Calculated properties

According to r2SCAN meta-GGA, intermetallic AgSn (space group P-6m2) (remark: without LO-TO splitting) has a top optical phonon of 128 cm⁻¹.

At the r2SCAN meta-GGA level, lithium bismuth telluride (Li3BiTe4) (space group I-42m) shows a calculated smallest direct gap of 0.442 eV.

At the DFT-LDA level, SmPd2Ga2 (space group I4/mmm) (+2% biaxial strain in the (110) plane) shows a calculated band gap of 0.0 eV.

According to DFT (PBEsol), Be1 C1 Ge1 Te1 (space group I212121) (biaxial ε_∥ = -1.5%, (010) plane) has a longest distance from Te to its first shell of neighbours of 2.582 Å and a strain normal to the (010) plane of 1.667 %.

At the DFT (PBEsol) level, Pb2ZrTiO6 (space group Pmm2) (started as Pm) shows an energy of formation of -2.5 eV per atom.

According to DFT-LDA, a sheet of Bi2S3 (+2% biaxial strain in its plane) (remark: without LO-TO splitting) has a top optical phonon of 286 cm⁻¹.

At the DFT (PBEsol) level, LiAlS2 (space group P3m1) (-3% biaxial strain in the (0001) plane) shows a lattice constant a of 3.641 Å, a lattice constant c of 6.537 Å, a density of 2.169 g/cm³, a mean distance to the nearest neighbour of 2.210 Å, a shortest distance from S to its first shell of neighbours of 2.120 Å and a longest distance from S to its first shell of neighbours of 2.565 Å.

According to DFT (PBE), gallium scandium aluminum oxide (GaScAl2O6) (space group R3) has a lattice constant a of 5.032 Å, a lattice constant c of 13.50 Å, a density of 4.452 g/cm³, a mean distance to the nearest neighbour of 1.928 Å, a shortest distance from O to its first shell of neighbours of 1.896 Å and a longest distance from O to its first shell of neighbours of 2.200 Å.

According to DFT (PBEsol), a sheet of CdZnF4 (+3.6% uniaxial strain along a shortest lattice vector, other dimensions held) has a mean electron mass of 0.55 electron masses.

According to DFT (PBEsol), rock salt HfN (space group Fm-3m) (at a pressure of 3 GPa) has a volume of 11 Å³ per atom. Experimentally, HfN (Fm-3m) at ambient pressure has a volume of 11.53 Å³/atom (diffraction).

At the r2SCAN meta-GGA level, cobalt nickel silicide (Co3NiSi8) (space group Pm-3m) shows a lattice constant a of 5.322 Å, a density of 5.068 g/cm³, a mean distance to the nearest neighbour of 2.301 Å, a shortest distance from Co to its first shell of neighbours of 2.299 Å and a longest distance from Co to its first shell of neighbours of 2.299 Å.

At the optB86b-vdW level, C4 Si1 Sn3 (space group P-43m) (biaxial ε_∥ = +2.4%, (001) plane) shows an energy relative to the unstrained cell of 12.21 meV/atom and a mean in-plane stress, positive in tension of 5.425 GPa.

At the DFT (PBEsol) level, w-AlN (+2.25% shear, axes [0001] and [1-100]) shows a lowest optical phonon at the zone centre (negative if imaginary) of 235.3 cm⁻¹, a mean electronic relative permittivity of 4.567 and a long-wavelength refractive index (mean over directions) of 2.137. Experimentally, unstrained AlN (P63mc) has an electronic permittivity of 4.6 and a refractive index of 2.11 (at 1550 nm, 300 K).

According to HSE06@PBE, GaAl2B3N6 (space group Cm) has a calculated smallest direct gap of 5.673 eV.

According to PBE+rVV10L, C1 O4 Si1 (space group F-43m) has a lowest optical phonon at the zone centre (negative if imaginary) of -220.6 cm⁻¹.

At the AM05 level, titanium tantalum oxide (TiTaO4) (space group P-421m) shows a density of states within about 0.4 eV of the Fermi level of 0.531 states/eV per atom, a spin polarisation near the Fermi level of 40.18 % and a largest spin moment on one atom of 0.598 μB.